DFT results

1. tantalum niobium nitride TaNbN₂ [P3m1]: DFT (PBE) mean atomic volume 11 Å³ per atom
2. magnesium tin oxide MgSn₂O₅ [Cmcm], uniaxial [010] strain of +2%: rigid-ion Morse (force field) mean atomic volume 13 Å³ per atom
3. SSeSn [P3̄m1], ε_biax = -0.8% in the (0001) plane: vdW-DF-cx mean atomic volume 25 Å³ per atom
4. C₂GeSi [R3m], at p = 1 GPa: PBE+D3(BJ) mean atomic volume 14 Å³ per atom
5. CMgSeSn [R3m], uniaxial [112̄0] strain of -2.4%: RPBE mean atomic volume 23 Å³ per atom
6. strontium hafnium zirconium oxide Sr₂HfZrO₆ [Pmm2], at p = 3 GPa: DFT (PBEsol) mean atomic volume 14 Å³ per atom
7. Ga2Se2Te [R-3m]: DFT-LDA mean atomic volume 23 Å³ per atom [expt.: Ga2Se2Te (I41md): volume = 28.26 Å³/atom (diffraction)]
8. tetragonal O₃PbTi [P4mm]: DFT (PBEsol) mean atomic volume 13 Å³ per atom [expt.: volume = 12.66 Å³/atom (90 K, diffraction)]